DFT results

crystal  space group  system  expt.  method  result
NaAlMo2O8  P-3m1  -  NaAlMo2O8 (C2/c): volume 14.07 Å³/atom (diffraction)  DFT-r2SCAN  volume 13.9 Å³ per atom
HfMoNiSi2  I-4m2  -  -  DFT-r2SCAN  volume 15.0 Å³ per atom
CaHe2TiF6  Fm-3m  -  -  DFT-r2SCAN  volume 14.0 Å³ per atom
HfZrNi4B4  Cmmm  shear strain of +1.2% between the [001] and [010] directions  -  DFT (LDA)  density of states within about 0.2 eV of the Fermi level 0.549 states/eV per atom
BaRhPO6  P312  -  -  optPBE-vdW  shear modulus (Hill average) 44.05 GPa; Young's modulus (Hill average) 116.6 GPa; elastic constant C11 219.1 GPa; elastic constant C12 111.9 GPa; elastic constant C13 58.88 GPa; elastic constant C33 140.4 GPa
beta-BeO  -  +1.2% (100) biaxial strain  unstrained BeO (P42/mnm): volume 6.97 Å³/atom (diffraction)  PBEsol+D3(BJ)  volume 7.1 Å³ per atom
ZrZnSb2  Amm2  -  -  DFT-HSE06  calculated band gap 0.00 eV
KCd2AlS4  I-42m  -  -  DFT-r2SCAN  volume 24.5 Å³ per atom
Ti3Zn2Ga  P4/mmm  +1.5% (001) biaxial strain  -  DFT-HSE06  lowest optical phonon at the zone centre (negative if imaginary) 104.7 cm⁻¹
Mg2GeO4  Imma  -  -  DFT-HSE06  lowest optical phonon at the zone centre (negative if imaginary) 160.0 cm⁻¹
NbWS4  P2/m  -  -  r2SCAN+D3(BJ)  density of states within about 0.4 eV of the Fermi level 0.453 states/eV per atom; highest zone-centre vibration of the computed cell 412.4 cm⁻¹
C6H4ClNO2  P1  at 3 GPa  C6H4ClNO2 (P1) at ambient pressure: volume 11.08 Å³/atom (90 K, diffraction)  HSE06+D3(BJ)  volume 9.6 Å³ per atom
Ag6Al  C2/m  -  -  MACE-MPA-0 (machine-learned potential)  volume 17.6 Å³ per atom
Mo3Rh2Cu3  Amm2  -  -  DFT-PBEsol  lowest optical phonon at the zone centre (negative if imaginary) 65.05 cm⁻¹
LaLuS3  Pnma  -  -  DFT-r2SCAN  formation energy -2.47 eV per atom
BeMgSn2As4  I-42m  -  -  DFT-HSE06  volume 24.7 Å³ per atom
Sc2NO  R-3m  -  -  DFT (LDA)  formation energy -2.98 eV per atom
Hf5Mo  Cmmm  fixed Ta5Mo cell  -  DFT-PBEsol  density of states within about 0.2 eV of the Fermi level 1.163 states/eV per atom
PdTeO3  P21/m  +0.5% (001) biaxial strain  -  rVV10  energy relative to the unstrained cell 0.100 meV/atom; mean in-plane stress, positive in tension 0.186 GPa
3R-MoSe2  -  -  -  rev-vdW-DF2  volume 20.5 Å³ per atom
Mo2SSe2Te  Pm  +1% (001) biaxial strain  -  SevenNet-l3i5+D3(BJ) (machine-learned potential)  energy relative to the unstrained cell 2.272 meV/atom; mean in-plane stress, positive in tension 1.761 GPa
PdS2Cl6  P-1  at 3 GPa  -  rVV10  calculated band gap 1.00 eV
AlWCN  P3m1  -  -  OFR2  volume 11.8 Å³ per atom
Ag4SnGe  P1  -  -  SevenNet-l3i5 (machine-learned potential)  volume 19.4 Å³ per atom